Computed values

Nb8Co7CuLa8Ca8O48 (P1) by r2SCAN+U → enthalpy of formation -3.03 eV/atom
Tm5Si3C (P63/mcm) by r2SCAN → enthalpy of formation -0.76 eV/atom
Tl2Hg6Te (Fmmm) by r2SCAN → enthalpy of formation -0.09 eV/atom
Hf5Sc5Si6 (Amm2) by r2SCAN+rVV10 → enthalpy of formation -0.78 eV/atom
CuAg2SbS4 (I-42m) by r2SCAN+rVV10 → enthalpy of formation -0.19 eV/atom
Mg4HgS5 (I4/m) by r2SCAN → enthalpy of formation -1.32 eV/atom
pyrochlore Y2Ti2O7 (Fd-3m) by r2SCAN+U → enthalpy of formation -3.68 eV/atom; vs experiment: formation enthalpy -3874 kJ/mol, or -3.65 eV/atom (298 K)
Nb2TiZnO8 (P2) by r2SCAN+rVV10 → enthalpy of formation -2.87 eV/atom
Bi8Ni8Pr7Sr (F-43m) by HSE06 → enthalpy of formation -0.76 eV/atom
Zn3MoZr4 (P4/mmm) by r2SCAN → enthalpy of formation -0.26 eV/atom
Ga2In3Co2Hf4 (C2/m) by r2SCAN → enthalpy of formation -0.26 eV/atom
Mg2TeSe (R3m) by r2SCAN → enthalpy of formation -1.24 eV/atom
HfSc4N5 (Immm) by PBEsol → enthalpy of formation -2.10 eV/atom
In16SbAs15 (I-43m) by r2SCAN+rVV10 → enthalpy of formation -0.35 eV/atom
CrNiTe4 (P2/m) by r2SCAN+rVV10 → enthalpy of formation -0.29 eV/atom
wurtzite-stannite CZGeS by HSE06 → enthalpy of formation -0.58 eV/atom
Sc7Cr8RhTe8O48 (P-1) by r2SCAN+U → enthalpy of formation -2.21 eV/atom
Al31PdO48 (R3) by r2SCAN → enthalpy of formation -3.20 eV/atom
In2Zn3F8 (C2/m) by r2SCAN+rVV10 → enthalpy of formation -2.33 eV/atom
VBa4N4 (P-1) by r2SCAN+rVV10 → enthalpy of formation -1.10 eV/atom
potassium monouranate (I4/mmm), no spin by r2SCAN+rVV10 → enthalpy of formation -2.87 eV/atom; vs experiment: K2UO4 (I4/mmm): formation enthalpy -1921 kJ/mol (298.15 K, National Bureau of Standards evaluation of thermochemical measurements)
orthorhombic TiY2O5 (Pnma) by r2SCAN → enthalpy of formation -3.74 eV/atom
TlSc3N (Pm-3m) by r2SCAN → enthalpy of formation -1.21 eV/atom
KLuMnWO6 (P21) by r2SCAN+U → enthalpy of formation -2.66 eV/atom